{"formula": "MgSnN2", "sg": "No. 160", "xc": "revPBE+D3(BJ)", "G_VRH [GPa]": 50.84, "aggregate Young's modulus Y (VRH) [GPa]": 133.1, "single-crystal elastic constant C11 [GPa]": 211.1, "single-crystal elastic constant C12 [GPa]": 86.74, "single-crystal elastic constant C13 [GPa]": 56.66, "single-crystal elastic constant C33 [GPa]": 222.9}
{"formula": "Si15C", "sg": "Amm2", "xc": "SevenNet-0 (machine-learned potential)", "G_VRH [GPa]": 42.04, "aggregate Young's modulus Y (VRH) [GPa]": 108.7}
{"formula": "ZrCr2MoN4", "sg": "P3m1", "xc": "PET-OMat-S (machine-learned potential)", "remark": "not the ground state", "G_VRH [GPa]": 151.8, "aggregate Young's modulus Y (VRH) [GPa]": 373.5, "single-crystal elastic constant C11 [GPa]": 342.6, "single-crystal elastic constant C12 [GPa]": 98.13, "single-crystal elastic constant C13 [GPa]": 186.9, "single-crystal elastic constant C33 [GPa]": 573.6}
{"formula": "CeCuGeH", "sg": "P-3m1", "xc": "SevenNet-l3i5+D3(BJ) (machine-learned potential)", "G_VRH [GPa]": 42.98, "aggregate Young's modulus Y (VRH) [GPa]": 113.8, "single-crystal elastic constant C11 [GPa]": 192.2, "single-crystal elastic constant C12 [GPa]": 87.28, "single-crystal elastic constant C13 [GPa]": 81.06, "single-crystal elastic constant C33 [GPa]": 118.8}
{"formula": "R8 Ge", "sg": "R-3", "xc": "PET-OMAD-S (machine-learned potential)", "G_VRH [GPa]": 36.78, "aggregate Young's modulus Y (VRH) [GPa]": 91.20, "single-crystal elastic constant C11 [GPa]": 111.3, "single-crystal elastic constant C12 [GPa]": 38.99, "single-crystal elastic constant C13 [GPa]": 33.79, "single-crystal elastic constant C33 [GPa]": 92.91, "observed": "Ge (cubic, Fd-3m): shear modulus 53.82 GPa (298 K), Young's modulus 130.3 GPa (298 K)"}
{"formula": "Cr2SeTe", "sg": "No. 31", "xc": "MACE-MPA-0 (machine-learned potential)", "G_VRH [GPa]": 20.29, "aggregate Young's modulus Y (VRH) [GPa]": 53.88, "polycrystalline Poisson's ratio ν (Hill average)": 0.328, "isotropic aggregate V_P [km s⁻¹]": 3.621, "transverse acoustic velocity v_T in polycrystalline form [km s⁻¹]": 1.833, "Debye temperature (elastic) [K]": 220.5}
{"formula": "In3GaSb2As2", "sg": "No. 160", "xc": "SevenNet-l3i5 (machine-learned potential)", "G_VRH [GPa]": 16.62, "aggregate Young's modulus Y (VRH) [GPa]": 43.83, "single-crystal elastic constant C11 [GPa]": 63.41, "single-crystal elastic constant C12 [GPa]": 29.04, "single-crystal elastic constant C13 [GPa]": 26.65, "single-crystal elastic constant C33 [GPa]": 70.19}
{"formula": "Sr2AlNbO6", "sg": "P4/mmm", "xc": "PBEsol", "G_VRH [GPa]": 114.0, "aggregate Young's modulus Y (VRH) [GPa]": 281.4, "single-crystal elastic constant C11 [GPa]": 359.2, "single-crystal elastic constant C12 [GPa]": 96.34, "single-crystal elastic constant C13 [GPa]": 99.27}
{"formula": "FeMo2", "sg": "P-3m1", "case": "P-3m1 order with 67% unlike pairs", "xc": "EAM (force field)", "G_VRH [GPa]": 99.83, "aggregate Young's modulus Y (VRH) [GPa]": 256.9, "single-crystal elastic constant C11 [GPa]": 337.2, "single-crystal elastic constant C12 [GPa]": 132.9, "single-crystal elastic constant C13 [GPa]": 129.2, "single-crystal elastic constant C33 [GPa]": 351.9}
{"formula": "InGa2P3", "sg": "P63mc", "xc": "GFN1-xTB (tight binding)", "G_VRH [GPa]": 35.04, "aggregate Young's modulus Y (VRH) [GPa]": 90.50, "single-crystal elastic constant C11 [GPa]": 119.6, "single-crystal elastic constant C12 [GPa]": 49.98, "single-crystal elastic constant C13 [GPa]": 39.91, "single-crystal elastic constant C33 [GPa]": 153.8}
{"formula": "CoNi2Al3", "sg": "No. 10", "xc": "EAM (force field)", "G_VRH [GPa]": 80.89, "aggregate Young's modulus Y (VRH) [GPa]": 206.9, "frequency of the highest optical mode at Γ in the computed cell [cm-1]": 391.8, "E − E(P21/m ordering) [meV per atom]": 41.82}
{"formula": "cubic CsPbCl3", "xc": "PET-OMat-S (machine-learned potential)", "G_VRH [GPa]": 9.38, "aggregate Young's modulus Y (VRH) [GPa]": 24.62, "single-crystal elastic constant C11 [GPa]": 49.09, "single-crystal elastic constant C12 [GPa]": 8.40, "single-crystal elastic constant C44 [GPa]": 5.25, "polycrystalline Poisson's ratio ν (Hill average)": 0.313, "observed": "shear modulus 5.67 GPa (cubic perovskite, single crystal, 323 K, isotropic Hill average from single-crystal elastic constants, ultrasonic pulse), C44 5.04 GPa (by ultrasound), Poisson's ratio 0.373 (cubic perovskite, single crystal, 323 K, isotropic Hill average from single-crystal elastic constants, ultrasonic pulse)"}
{"formula": "ZrGeO4", "sg": "I-4m2", "xc": "PBEsol", "G_VRH [GPa]": 56.35, "aggregate Young's modulus Y (VRH) [GPa]": 153.4, "single-crystal elastic constant C11 [GPa]": 318.0, "single-crystal elastic constant C12 [GPa]": 100.9, "single-crystal elastic constant C13 [GPa]": 138.9}
{"formula": "MnCoSb4", "sg": "No. 10", "xc": "MACE-MPA-0 (machine-learned potential)", "G_VRH [GPa]": 45.16, "aggregate Young's modulus Y (VRH) [GPa]": 107.2}
{"formula": "2H-Ag", "xc": "MACE-MPA-0 (machine-learned potential)", "G_VRH [GPa]": 27.51, "aggregate Young's modulus Y (VRH) [GPa]": 74.02, "single-crystal elastic constant C11 [GPa]": 119.4, "single-crystal elastic constant C12 [GPa]": 69.78, "single-crystal elastic constant C13 [GPa]": 49.57, "single-crystal elastic constant C33 [GPa]": 141.8, "observed": "Ag (fcc, Fm-3m): shear modulus 30.3 GPa, Young's modulus 75.8 GPa (average)"}
{"formula": "LaYRu4P4", "sg": "No. 12", "xc": "MACE-MPA-0 (machine-learned potential)", "G_VRH [GPa]": 71.32, "aggregate Young's modulus Y (VRH) [GPa]": 181.2, "polycrystalline Poisson's ratio ν (Hill average)": 0.271, "isotropic aggregate V_P [km s⁻¹]": 5.456, "transverse acoustic velocity v_T in polycrystalline form [km s⁻¹]": 3.059, "Debye temperature (elastic) [K]": 398.4}
{"formula": "Mn2Ni4AuSi", "sg": "No. 166", "xc": "SevenNet-l3i5 (machine-learned potential)", "G_VRH [GPa]": 23.73, "aggregate Young's modulus Y (VRH) [GPa]": 67.60, "single-crystal elastic constant C11 [GPa]": 224.6, "single-crystal elastic constant C12 [GPa]": 122.4, "single-crystal elastic constant C13 [GPa]": 100.9, "single-crystal elastic constant C33 [GPa]": 240.3}
{"formula": "InGaAlAs3", "sg": "P3m1", "xc": "SevenNet-l3i5 (machine-learned potential)", "G_VRH [GPa]": 27.72, "aggregate Young's modulus Y (VRH) [GPa]": 71.61, "single-crystal elastic constant C11 [GPa]": 97.40, "single-crystal elastic constant C12 [GPa]": 37.71, "single-crystal elastic constant C13 [GPa]": 35.41, "single-crystal elastic constant C33 [GPa]": 103.3}
{"formula": "AlCoPtNi", "sg": "No. 47", "xc": "PET-OMat-S (machine-learned potential)", "G_VRH [GPa]": 73.75, "aggregate Young's modulus Y (VRH) [GPa]": 194.6, "polycrystalline Poisson's ratio ν (Hill average)": 0.319, "isotropic aggregate V_P [km s⁻¹]": 4.993, "transverse acoustic velocity v_T in polycrystalline form [km s⁻¹]": 2.572, "Debye temperature (elastic) [K]": 368.0}
{"formula": "Ga5AlSbAs5", "sg": "No. 6", "xc": "GFN1-xTB (tight binding)", "G_VRH [GPa]": 26.68, "aggregate Young's modulus Y (VRH) [GPa]": 69.39, "polycrystalline Poisson's ratio ν (Hill average)": 0.301, "Vickers hardness (empirical model) [GPa]": 4.028, "isotropic aggregate V_P [km s⁻¹]": 4.352, "transverse acoustic velocity v_T in polycrystalline form [km s⁻¹]": 2.324}
{"formula": "BAlN2", "sg": "P-4m2", "xc": "PBEsol", "G_VRH [GPa]": 176.2, "aggregate Young's modulus Y (VRH) [GPa]": 433.9, "single-crystal elastic constant C11 [GPa]": 562.6, "single-crystal elastic constant C12 [GPa]": 44.70, "single-crystal elastic constant C13 [GPa]": 174.1}
{"formula": "half-Heusler LaPtBi", "sg": "F-43m", "xc": "MACE-MPA-0 (machine-learned potential)", "G_VRH [GPa]": 31.42, "aggregate Young's modulus Y (VRH) [GPa]": 83.24, "single-crystal elastic constant C11 [GPa]": 124.9, "single-crystal elastic constant C12 [GPa]": 56.11, "single-crystal elastic constant C44 [GPa]": 29.57, "polycrystalline Poisson's ratio ν (Hill average)": 0.325}
{"formula": "ZrSiS", "sg": "No. 129", "xc": "optB88-vdW", "G_VRH [GPa]": 88.60, "aggregate Young's modulus Y (VRH) [GPa]": 216.5, "single-crystal elastic constant C11 [GPa]": 251.0, "single-crystal elastic constant C12 [GPa]": 72.08, "single-crystal elastic constant C13 [GPa]": 77.78, "single-crystal elastic constant C33 [GPa]": 213.0}
{"formula": "In2B2P3Sb", "sg": "No. 38", "xc": "PET-OMat-S (machine-learned potential)", "remark": "doubtful: it relaxed to a cell whose proportions differ from the given one's by over 8%", "G_VRH [GPa]": 16.34, "aggregate Young's modulus Y (VRH) [GPa]": 45.64, "polycrystalline Poisson's ratio ν (Hill average)": 0.397, "isotropic aggregate V_P [km s⁻¹]": 4.425, "transverse acoustic velocity v_T in polycrystalline form [km s⁻¹]": 1.832, "Debye temperature (elastic) [K]": 227.9}
{"formula": "Sr2InSbS6", "sg": "Pmm2", "xc": "PET-OMat-S (machine-learned potential)", "G_VRH [GPa]": 14.04, "aggregate Young's modulus Y (VRH) [GPa]": 37.64}
{"formula": "cubic GeTiO3", "xc": "MACE-MPA-0 (machine-learned potential)", "G_VRH [GPa]": 59.94, "aggregate Young's modulus Y (VRH) [GPa]": 159.5, "single-crystal elastic constant C11 [GPa]": 271.9, "single-crystal elastic constant C12 [GPa]": 99.64, "single-crystal elastic constant C44 [GPa]": 46.85, "polycrystalline Poisson's ratio ν (Hill average)": 0.331}
{"formula": "SnSi4C5", "sg": "No. 119", "xc": "MACE-MPA-0 (machine-learned potential)", "G_VRH [GPa]": 122.8, "aggregate Young's modulus Y (VRH) [GPa]": 304.5, "single-crystal elastic constant C11 [GPa]": 404.9, "single-crystal elastic constant C12 [GPa]": 29.43, "single-crystal elastic constant C13 [GPa]": 145.4, "single-crystal elastic constant C33 [GPa]": 307.0}
{"formula": "SrCa2F6", "sg": "No. 139", "xc": "PBE", "G_VRH [GPa]": 34.28, "aggregate Young's modulus Y (VRH) [GPa]": 88.86, "single-crystal elastic constant C11 [GPa]": 115.0, "single-crystal elastic constant C12 [GPa]": 61.09, "single-crystal elastic constant C13 [GPa]": 39.76}
{"formula": "Hf2NS", "sg": "No. 123", "xc": "PET-OMAD-S (machine-learned potential)", "G_VRH [GPa]": 89.83, "aggregate Young's modulus Y (VRH) [GPa]": 232.5, "single-crystal elastic constant C11 [GPa]": 302.2, "single-crystal elastic constant C12 [GPa]": 195.8, "single-crystal elastic constant C13 [GPa]": 62.00, "single-crystal elastic constant C33 [GPa]": 450.6}
{"formula": "LiMnNbO4", "sg": "No. 74", "xc": "MACE-MPA-0 (machine-learned potential)", "remark": "not the ground state", "G_VRH [GPa]": 37.76, "aggregate Young's modulus Y (VRH) [GPa]": 98.53, "polycrystalline Poisson's ratio ν (Hill average)": 0.305, "isotropic aggregate V_P [km s⁻¹]": 5.765, "transverse acoustic velocity v_T in polycrystalline form [km s⁻¹]": 3.055, "Debye temperature (elastic) [K]": 434.2}
{"formula": "CoIrNi2Si4", "sg": "No. 6", "xc": "GFN1-xTB (tight binding)", "remark": "doubtful: it relaxed to a cell whose proportions differ from the given one's by over 8%", "G_VRH [GPa]": 51.43, "aggregate Young's modulus Y (VRH) [GPa]": 135.6, "polycrystalline Poisson's ratio ν (Hill average)": 0.318, "isotropic aggregate V_P [km s⁻¹]": 5.159, "transverse acoustic velocity v_T in polycrystalline form [km s⁻¹]": 2.663, "Debye temperature (elastic) [K]": 370.4}
{"formula": "Yb", "sg": "No. 225", "xc": "PET-OMat-S (machine-learned potential)", "G_VRH [GPa]": 17.82, "aggregate Young's modulus Y (VRH) [GPa]": 47.23, "single-crystal elastic constant C11 [GPa]": 61.71, "single-crystal elastic constant C12 [GPa]": 36.61, "single-crystal elastic constant C44 [GPa]": 22.55, "observed": "shear modulus 9.9 GPa (fcc), Young's modulus 23.9 GPa (fcc, 298 K), C11 18.6 GPa (single crystal), C12 10.4 GPa (single crystal), C44 17.7 GPa (single crystal)"}